{"formula": "tetragonal KFeAs (potassium iron arsenide)", "sg": "#129", "xc": "GGA-PBE", "atomic volume [Å³ per atom]": 28.0}
{"formula": "rhombohedral Sc-Rh-Zn compound ScRh2Zn5", "sg": "#166", "xc": "r²SCAN", "atomic volume [Å³ per atom]": 14.6}
{"formula": "hexagonal FeCoAs (iron cobalt arsenide)", "sg": "#189", "xc": "GGA-PBE", "atomic volume [Å³ per atom]": 12.4}
{"formula": "LiMgPt2", "sg": "P4/mmm", "case": "no spin", "xc": "r²SCAN", "atomic volume [Å³ per atom]": 14.5}
{"formula": "BaHgO2", "sg": "C2/m", "xc": "r2SCANh", "atomic volume [Å³ per atom]": 21.3, "measured": "BaHgO2 (P6322): volume = 20.59 Å³/atom (diffraction)"}
{"formula": "orthorhombic Mn3Sb (manganese antimonide)", "sg": "#63", "xc": "r²SCAN", "atomic volume [Å³ per atom]": 18.1}
{"formula": "cubic KBeAlF6 (potassium beryllium aluminum fluoride)", "sg": "#216", "xc": "GGA-PBE", "atomic volume [Å³ per atom]": 11.2}
{"formula": "cubic LiReO4 (lithium rhenium oxide)", "sg": "#216", "xc": "r²SCAN", "atomic volume [Å³ per atom]": 25.1, "measured": "LiReO4 (P-1): volume = 14.47 Å³/atom (diffraction)"}
{"formula": "rhombohedral NiLa2Ba2Te2O12", "sg": "#148", "xc": "r2SCAN+U", "atomic volume [Å³ per atom]": 13.7}
{"formula": "orthorhombic PdFeOCl3", "sg": "#31", "xc": "r2SCAN+U+rVV10", "atomic volume [Å³ per atom]": 19.6}
{"formula": "rhombohedral LiRe6Ni6B6 (lithium rhenium nickel boride)", "sg": "#166", "case": "no spin", "xc": "r²SCAN", "atomic volume [Å³ per atom]": 11.7}
{"formula": "orthorhombic perovskite GaLaO3", "xc": "GGA-PBE", "atomic volume [Å³ per atom]": 12.2, "measured": "volume = 11.74 Å³/atom (diffraction)"}
{"formula": "orthorhombic Li2GeO3", "sg": "#39", "xc": "GGA-PBE", "atomic volume [Å³ per atom]": 11.4, "measured": "Li2GeO3 (Cmc21): volume = 10.66 Å³/atom (diffraction)"}
{"formula": "ScCoSi", "sg": "P63/mmc", "xc": "r²SCAN", "atomic volume [Å³ per atom]": 14.7}
{"formula": "tetragonal Mn-Rh-Sn compound Mn3Rh4Sn", "sg": "#139", "xc": "r²SCAN", "atomic volume [Å³ per atom]": 14.6}
{"formula": "cubic Na2SO4", "sg": "#227", "xc": "GGA-PBE", "atomic volume [Å³ per atom]": 11.8, "measured": "Na2SO4 (Cmcm): volume = 12.57 Å³/atom (diffraction)"}
{"formula": "tetragonal Ta2NbSi (tantalum niobium silicide)", "sg": "#82", "xc": "GGA-PBE", "atomic volume [Å³ per atom]": 17.1}
{"formula": "tetragonal Cr2MnO2F4", "sg": "#136", "xc": "r2SCAN+U+rVV10", "atomic volume [Å³ per atom]": 11.2}
{"formula": "SbSeI", "sg": "Pnma", "xc": "GGA-PBE", "atomic volume [Å³ per atom]": 36.3, "measured": "volume = 31.15 Å³/atom (diffraction)"}
{"formula": "cubic Zr2C (zirconium carbide)", "sg": "#205", "xc": "GGA-PBE", "atomic volume [Å³ per atom]": 16.2}
{"formula": "NaMn3O6", "sg": "P1", "xc": "GGA-PBE", "atomic volume [Å³ per atom]": 11.3}
{"formula": "MnIrSn", "sg": "P4/nmm", "xc": "r²SCAN", "atomic volume [Å³ per atom]": 18.4, "measured": "MnIrSn (F-43m): volume = 19.69 Å³/atom (diffraction)"}
{"formula": "K2HfSe3", "sg": "Cmcm", "xc": "GGA-PBE", "atomic volume [Å³ per atom]": 33.2}
{"formula": "triclinic BeMnAl2O6 (beryllium manganese aluminum oxide)", "sg": "#2", "xc": "r²SCAN", "atomic volume [Å³ per atom]": 8.5}